| compound | space group | system | method | remark | result | expt. |
|---|---|---|---|---|---|---|
| Ta8Co | I4/mmm | -3% biaxial strain in the (001) plane, other dimensions held | EAM (force field) | - | strain energy 37.02 meV atom⁻¹; direction-averaged in-plane stress σ<sub>ip</sub> (positive for tension) -12.14 GPa | - |
| stibivanite-2M (Sb<sub>2</sub>VO<sub>5</sub>) | - | ferromagnetically ordered | PBEsol | - | maximum atom-resolved spin moment 0.646 μ_B | - |
| Sr4Rh3P | Pmm2 | - | rMS-RPBEl | - | ΔH<sub>f</sub> -0.38 eV per atom | - |
| Zn2GeO4 | R-3 | -2% uniaxial strain along [0001] | r2SCAN | - | lowest optical-branch frequency at the BZ center (negative for an imaginary mode) 64.91 1/cm | - |
| FrLiHgSe<sub>2</sub> (francium lithium mercury selenide) | I-4m2 | - | PET-MAD-S 1.6 (machine-learned potential) | without LO-TO splitting | highest-frequency Γ mode without LO–TO splitting 268 1/cm | - |
| Cr<sub>3</sub>C<sub>2</sub> (chromium carbide) | Pnma | P = 4.5 GPa | HSE06 | - | density of states N(E) averaged over approximately E<sub>F</sub> ± 0.4 eV 0.379 states/eV per atom | - |
| CsTlRuCl<sub>6</sub> (cesium thallium ruthenium chloride) | F-43m | - | r2SCAN | - | average volume per atom 27.9 Å3/atom | - |
| TaCoNiAl | F-43m | - | HSE12s | without LO-TO splitting | highest-frequency Γ mode without LO–TO splitting 311 1/cm | - |
| FeTeMoO<sub>6</sub> | P2<sub>1</sub>2<sub>1</sub>2 | - | rVV10 | not the ground state | lowest optical-branch frequency at the BZ center (negative for an imaginary mode) 51.80 1/cm | - |
| UTi<sub>2</sub> intermetallic | Fd-3m | - | r2SCAN | - | density of states N(E) averaged over approximately E<sub>F</sub> ± 0.2 eV 1.875 states/eV per atom; polycrystalline shear modulus in the Voigt-Reuss-Hill approximation 31.29 GPa; modulus of elasticity (Hill average) 85.23 GPa; isotropic Poisson ratio (VRH) 0.362; longitudinal wave velocity of the polycrystalline aggregate 3.801 km/s; polycrystalline shear wave velocity 1.768 km/s | - |
| Ca<sub>3</sub>NbFe<sub>2</sub>S<sub>9</sub> (calcium niobium iron sulfide) | P-3m1 | - | PBEsol | without LO-TO splitting | highest-frequency Γ mode without LO–TO splitting 437 1/cm | - |
| pyrochlore-type In<sub>2</sub>Si<sub>2</sub>O<sub>7</sub> | - | P = 15 GPa | r2SCAN | - | average volume per atom 9.1 Å3/atom | In2Si2O7 (C2/m) at ambient pressure: volume = 11.89 Å³/atom (300 K, diffraction) |
| In2BiSe | R-3m | on the lattice of In2BiTe | LDA | - | bulk modulus B<sub>0</sub> 38 GPa | - |
| Ta<sub>5</sub>Cr<sub>4</sub> intermetallic | I4/mmm | - | SevenNet-0 (machine-learned potential) | - | lowest optical-branch frequency at the BZ center (negative for an imaginary mode) 56.12 1/cm | - |
| CaSbTe<sub>3</sub> | R-3 | - | N12 | - | hole conductivity effective mass (directional harmonic mean) 0.328 m₀ | - |
| Hf<sub>2</sub>Nb<sub>2</sub>WC<sub>5</sub> (hafnium niobium tungsten carbide) | R3m | R3m ordering, 20% unlike pairs | PBEsol | - | average volume per atom 11.3 Å3/atom | - |
| Zr2PdSi2 | Immm | +3% uniaxial strain along [010] | PET-MAD-S 1.6 (machine-learned potential) | - | strain energy 7.932 meV atom⁻¹; σ<sub>uniaxial</sub> (tensile > 0) 5.001 GPa | - |
| CdSbTe<sub>2</sub>Cl | C2/m | - | r²SCAN+D3(BJ)-ATM | - | theoretical minimum direct energy gap 1.047 eV | - |
| Co2AgCuAl6 | P3m1 | at 6 GPa | PBEsol | - | density of states N(E) averaged over approximately E<sub>F</sub> ± 0.2 eV 0.358 states/eV per atom | - |
| Bi<sub>2</sub>Se<sub>2</sub>Te | R3m | - | r2SCAN | - | theoretical minimum direct energy gap 0.612 eV | Bi2Se2Te (alloy, R-3m): band gap = 0.25 eV (ARPES at 10-80 K) |
| W<sub>3</sub>MoN<sub>4</sub> (tungsten molybdenum nitride) | Fmm2 | - | mBEEF | - | theoretical E<sub>gap</sub> 0.00 eV | - |
| Sb<sub>4</sub>S<sub>3</sub>Se<sub>3</sub> | - | atomically thin sheet, under an in-plane biaxial strain of +1% | HSE06@PBE | doubtful | electron affinity (EA) 4.33 eV | - |
| CsCrTe2 | R3m | +1% biaxial strain in the (0001) plane, other dimensions held | PBEsol | - | effective mass of electrons 0.33 m₀ | - |
| HgPb<sub>2</sub>SnTe<sub>4</sub> (mercury lead tin telluride) | P2/m | - | MACE-MPA-0 (machine-learned potential) | without LO-TO splitting | highest-frequency Γ mode without LO–TO splitting 101 1/cm | - |
| MgTi2TaO6 | R3 | +1.6% biaxial strain in the (0001) plane | r2SCAN | doubtful: the average over energy may be far from the value at the Fermi level itself, and can even change the other way | density of states N(E) averaged over approximately E<sub>F</sub> ± 0.2 eV 0.434 states/eV per atom | - |
| Ti2Al | Cmcm | - | MACE-MPA-0 (machine-learned potential) | - | ΔH<sub>f</sub> -0.29 eV per atom | - |
| SiGe<sub>7</sub> | P-4m2 | P = 3 GPa | PBEsol | doubtful: the gap is so narrow that the bands may be inverted | effective mass of electrons 0.11 m₀ | - |
| Ti<sub>4</sub>TaC<sub>5</sub> (titanium tantalum carbide) | I4/m | - | HSE06 | - | density of states N(E) averaged over approximately E<sub>F</sub> ± 0.2 eV 0.153 states/eV per atom; polycrystalline shear modulus in the Voigt-Reuss-Hill approximation 223.6 GPa; modulus of elasticity (Hill average) 534.8 GPa; single-crystal elastic constant C11 594.1 GPa; single-crystal elastic constant C12 141.7 GPa; single-crystal elastic constant C13 141.5 GPa | - |
| TiPt<sub>3</sub> intermetallic | Pmmn | - | MS0 | doubtful: it includes the strain energy of another functional's geometry | ΔH<sub>f</sub> -0.93 eV per atom | - |
| CdIn<sub>2</sub>SnAs<sub>3</sub>P | Cc | - | HSE06 | doubtful: it includes the strain energy of another functional's geometry | configurational energy relative to the ordered Cm structure containing 67% unlike pairs 16.99 meV atom⁻¹ | - |
| Sr<sub>2</sub>YRuO<sub>6</sub> (strontium yttrium ruthenium oxide) | C2/m | - | PBEsol+SOC | - | maximum atom-resolved spin moment 1.915 μ_B; maximum absolute site-resolved orbital moment m<sub>orb</sub> 0.031 μ_B | Sr2YRuO6 (ordered perovskite): ordered moment = 1.85 μB (for Ru, bulk, Type I antiferromagnetic) |
| Na2NiO2 | Immm | - | PBEsol | - | average volume per atom 12.2 Å3/atom | Na2NiO2 (Cmc21): volume = 11.84 Å³/atom (diffraction) |